Within LDA, NbIr3 in Pm-3m (at 7.5 GPa) is found to have a V/N of 14.3 Å³ per atom. In experiments on NbIr3 (Pm-3m) at ambient pressure, the volume is 14.72 Å³/atom (diffraction).

demicheleite-(I) (bismuth sulfoiodide) (-4.5% uniaxial deformation along [100]) was studied in r2SCAN+rVV10, where its average electron effective mass equals 0.36 m_0.

Within HSE, Mg₃MnZn₂O₆ in #156 (P3m1-ordered, unlike-pair fraction 0%) is found to have a largest local spin magnetic moment μ_spin of 4.017 μB.

Within GGA-PBEsol, 2H-aluminum nitride (biaxial ε∥ = +1.2%, (0001) plane) is found to have a V/N of 10.6 Å³ per atom. In the lab, unstrained AlN (P63mc) shows a volume of 10.43 Å³/atom (diffraction).

Within GGA-PBE, HfTa₂Mo₃C₆ in #6 (shear strain of +1.8% between the [001] and [010] directions) is found to have a near-Fermi-level density of states (DOS, window half-width ≈ 0.4 eV) of 0.400 states/eV per atom.

InAl2N3 in Cc (+1.5% biaxial strain in the (010) plane, other dimensions held) was studied in PET-MAD-S 1.6 (machine-learned potential), where its energy relative to the unstrained structure equals 6.938 meV/atom and its mean biaxial stress (tension positive) equals 6.071 GPa.

Within GGA-PBEsol, BaBiO3 in Pm-3m is found to have a near-Fermi-level density of states (DOS, window half-width ≈ 0.2 eV) of 0.160 states/eV per atom and an energy per atom referenced to the C2/m structure of 26.21 meV/atom.

Within PBE+D3(BJ), TaNbO₂S₂ in #8 (biaxial ε∥ = +2.4%, (100) plane) is found to have a V/N of 16.4 Å³ per atom.

Co2Pd in P-3m1 (-1% biaxial strain in the (0001) plane) was studied in GGA-PBEsol (remark: without LO-TO splitting), where its highest phonon wavenumber at q = 0 (without LO–TO splitting) equals 298 cm⁻¹.

TaNi3 in Pmmn (+1.5% uniaxial strain along [001]) was studied in GGA-PBE, where its near-Fermi-level density of states (DOS, window half-width ≈ 0.2 eV) equals 0.625 states/eV per atom, its energy relative to the unstrained structure equals 2.038 meV/atom and its uniaxial normal stress (compression negative) equals 3.651 GPa.

rhombohedral bismuth (biaxial ε∥ = -0.5%, (0001) plane) was studied in PET-OMat-S (machine-learned potential) (remark: without LO-TO splitting), where its highest phonon wavenumber at q = 0 (without LO–TO splitting) equals 94 cm⁻¹. Experiment gives unstrained Bi (rhombohedral, R-3m) a highest zone-centre phonon of 100 cm⁻¹ (inelastic neutron scattering).

Within GGA-PBEsol, TeMoO6 in P4/mmm (on the lattice of WMoO6) is found to have a theoretical VBM–CBM gap of 0.00 eV.

Within r²SCAN, 2H-gallium antimonide (-2.4% uniaxial deformation along [112̄0]) (remark: without LO-TO splitting) is found to have a highest phonon wavenumber at q = 0 (without LO–TO splitting) of 232 cm⁻¹. Experiment gives unstrained GaSb (zinc blende, F-43m) a highest zone-centre phonon of 225.6 cm⁻¹ (Raman scattering).

Within GGA-PBE, Ga₂AlP₃ in #156 is found to have a lowest Γ-point phonon frequency excluding acoustic modes (imaginary reported as negative) of 72.02 cm⁻¹.

Within MACE-MPA-0 (machine-learned potential), InCuTa₂O₆ in #155 is found to have an isotropic shear modulus μ (Hill approximation) of 46.23 GPa, an E_VRH of 121.8 GPa, a second-order elastic constant C11 of 165.4 GPa, a second-order elastic constant C12 of 36.77 GPa, a second-order elastic constant C13 of 108.8 GPa and a second-order elastic constant C33 of 262.8 GPa.

PtCo₃SiS₂ in #166 was studied in LDA, where its near-Fermi-level density of states (DOS, window half-width ≈ 0.2 eV) equals 1.091 states/eV per atom, its spin polarization P close to the Fermi level equals 0.91 % and its largest local spin magnetic moment μ_spin equals 0.447 μB.